formula  space group  experiment  theory  remark  result
Zn3TeO2  Cmc2_1  -  DFT-PBE  -  calculated density 5.955 g/cm^3; average nearest-neighbor distance ⟨dNN⟩ 2.140 Å; lattice parameter a 10.98 Å; lattice parameter b 6.202 Å; lattice constant c 5.827 Å; average distance d_avg from Te to the 4 nearest atoms 2.682 Å
Mg5CdS6  P31m  -  DFT-PBEsol  -  calculated density 2.579 g/cm^3; average nearest-neighbor distance ⟨dNN⟩ 2.450 Å; lattice parameter a 6.992 Å; lattice constant c 6.484 Å; average distance d_avg from Cd to the 4 nearest atoms 2.527 Å; average distance d_avg from Mg to the 4 nearest atoms 2.446 Å
Rb2SnBr4Cl2  I4/mmm  -  DFT-PBEsol  -  calculated density 3.942 g/cm^3; average nearest-neighbor distance ⟨dNN⟩ 2.799 Å; lattice parameter a 7.442 Å; lattice constant c 10.35 Å; average distance from Br to the nearest atom 2.611 Å; average distance from Cl to the nearest atom 2.457 Å
Ta2NbN3  R32  -  DFT (r2SCAN)  -  calculated density 12.70 g/cm^3; average nearest-neighbor distance ⟨dNN⟩ 2.224 Å; lattice parameter a 5.100 Å; lattice constant c 8.654 Å; average distance d_avg from Ta to the 6 nearest atoms 2.227 Å; average distance d_avg from Nb to the 6 nearest atoms 2.235 Å
NaLiIn2Te4  I422  -  DFT-PBEsol  -  calculated density 5.497 g/cm^3; average nearest-neighbor distance ⟨dNN⟩ 2.974 Å; lattice parameter a 8.108 Å; lattice constant c 7.076 Å; average distance d_avg from Na to the 10 nearest atoms 3.455 Å; average distance d_avg from Li to the 10 nearest atoms 3.455 Å
TiAlGa2O6  R3  -  DFT-PBEsol  -  calculated density 5.327 g/cm^3; average nearest-neighbor distance ⟨dNN⟩ 1.918 Å; lattice parameter a 4.993 Å; lattice constant c 13.44 Å; average distance d_avg from Ga to the 6 nearest atoms 2.015 Å; average distance d_avg from Ti to the 6 nearest atoms 2.040 Å
La2Ni4Zn3Ge3  P6/mmm  -  DFT-PBEsol  -  calculated density 8.001 g/cm^3; average nearest-neighbor distance ⟨dNN⟩ 2.593 Å; lattice parameter a 5.282 Å; lattice constant c 7.958 Å; average distance d_avg from Ni to the 6 nearest atoms 2.507 Å
Cs2RbGa9  I-4m2  -  DFT-PBE  -  calculated density 5.005 g/cm^3; average nearest-neighbor distance ⟨dNN⟩ 2.871 Å; lattice parameter a 6.506 Å; lattice constant c 15.35 Å; average distance d_avg from Rb to the 16 nearest atoms 3.807 Å; average distance d_avg from Cs to the 16 nearest atoms 3.840 Å
AlInGa6P2As6  Cm  -  DFT (LDA)  -  calculated density 5.017 g/cm^3; average nearest-neighbor distance ⟨dNN⟩ 2.402 Å; lattice parameter a 13.77 Å; lattice parameter b 7.934 Å; lattice constant c 7.950 Å; β (conventional cell) 125.2 °
Cu5NiO8  R-3m  -  DFT-PBEsol  -  calculated density 6.116 g/cm^3; average nearest-neighbor distance ⟨dNN⟩ 1.910 Å; lattice parameter a 5.763 Å; lattice constant c 14.29 Å; average distance d_avg from Ni to the 4 nearest atoms 1.894 Å; average distance d_avg from Cu to the 4 nearest atoms 1.953 Å
BaSrCu4O4  I-4m2  -  DFT (r2SCAN)  -  calculated density 5.771 g/cm^3; average nearest-neighbor distance ⟨dNN⟩ 1.976 Å; lattice parameter a 5.610 Å; lattice constant c 9.932 Å; average distance d_avg from Sr to the 6 nearest atoms 2.690 Å; average distance d_avg from Ba to the 6 nearest atoms 2.742 Å
chalcopyrite cadmium germanium arsenide  -  density 5.6 g/cm³ (crystalline state), a = 5.943, c = 11.216 Å (298 K, X-ray diffraction)  DFT (r2SCAN)  -  calculated density 5.493 g/cm^3; average nearest-neighbor distance ⟨dNN⟩ 2.498 Å; lattice parameter a 5.985 Å; lattice constant c 11.31 Å; average distance d_avg from Ge to the 4 nearest atoms 2.447 Å
K3NaBa2Sn2O8  P1  -  DFT-PBEsol  -  calculated density 4.768 g/cm^3; average nearest-neighbor distance ⟨dNN⟩ 2.274 Å; lattice parameter a 6.356 Å; lattice parameter b 6.890 Å; lattice constant c 7.366 Å; average distance d_avg from K to the 5 nearest atoms 2.676 Å
Ta8NbWC10  P2/m  -  DFT (r2SCAN)  -  calculated density 13.82 g/cm^3; average nearest-neighbor distance ⟨dNN⟩ 2.221 Å; lattice parameter a 5.460 Å; lattice parameter b 3.151 Å; lattice constant c 13.01 Å; β (conventional cell) 98.04 °
CdMn2S4  Fd-3m  -  DFT-PBE  not the ground state  calculated density 4.108 g/cm^3; average nearest-neighbor distance ⟨dNN⟩ 2.470 Å; lattice parameter a 10.43 Å; average distance d_avg from Cd to the 4 nearest atoms 2.528 Å
V2TaNbO8  Pm  -  DFT (LDA)  -  calculated density 6.633 g/cm^3; average nearest-neighbor distance ⟨dNN⟩ 1.909 Å; lattice parameter a 4.627 Å; lattice parameter b 2.939 Å; lattice constant c 9.275 Å; β (conventional cell) 90.18 °
Li3Cd3Ag6Sn4  Cm  -  DFT-PBE  -  calculated density 7.701 g/cm^3; average nearest-neighbor distance ⟨dNN⟩ 2.959 Å; lattice parameter a 10.67 Å; lattice parameter b 9.680 Å; lattice constant c 8.124 Å; β (conventional cell) 130.5 °
ScV2Ni2N5  Cmmm  -  DFT-PBEsol  -  calculated density 4.055 g/cm^3; average nearest-neighbor distance ⟨dNN⟩ 1.783 Å; lattice parameter a 8.752 Å; lattice parameter b 9.393 Å; lattice constant c 3.330 Å; average distance d_avg from V to the 3 nearest atoms 1.806 Å
Pb4Si4C5Ge3  Pm  -  DFT (r2SCAN)  -  calculated density 6.894 g/cm^3; average nearest-neighbor distance ⟨dNN⟩ 2.097 Å; lattice parameter a 6.703 Å; lattice parameter b 3.497 Å; lattice constant c 12.53 Å; β (conventional cell) 90.97 °
InGa5P3SbAs2  Pm  -  DFT-PBEsol  -  calculated density 4.961 g/cm^3; average nearest-neighbor distance ⟨dNN⟩ 2.409 Å; lattice parameter a 6.985 Å; lattice parameter b 4.029 Å; lattice constant c 9.849 Å; β (conventional cell) 90.14 °
PbSbAsO6  P312  -  DFT-PBEsol  -  calculated density 6.713 g/cm^3; average nearest-neighbor distance ⟨dNN⟩ 1.957 Å; lattice parameter a 5.137 Å; lattice constant c 5.410 Å; average distance d_avg from Sb to the 6 nearest atoms 2.002 Å; average distance d_avg from As to the 6 nearest atoms 1.866 Å
In2TaSbO8  Cm  -  DFT-PBEsol  -  calculated density 7.115 g/cm^3; average nearest-neighbor distance ⟨dNN⟩ 1.993 Å; lattice parameter a 15.64 Å; lattice parameter b 3.748 Å; lattice constant c 5.258 Å; β (conventional cell) 90.73 °
Pb3Sn  C2/m  -  DFT-PBEsol  -  calculated density 10.52 g/cm^3; average distance d_avg from Pb to the 12 nearest atoms 3.470 Å
ZrHf2TiO8  C222  -  DFT-PBE  -  calculated density 6.328 g/cm^3; average nearest-neighbor distance ⟨dNN⟩ 2.018 Å; lattice parameter a 5.597 Å; lattice parameter b 10.44 Å; lattice constant c 5.605 Å; average distance d_avg from Ti to the 6 nearest atoms 1.999 Å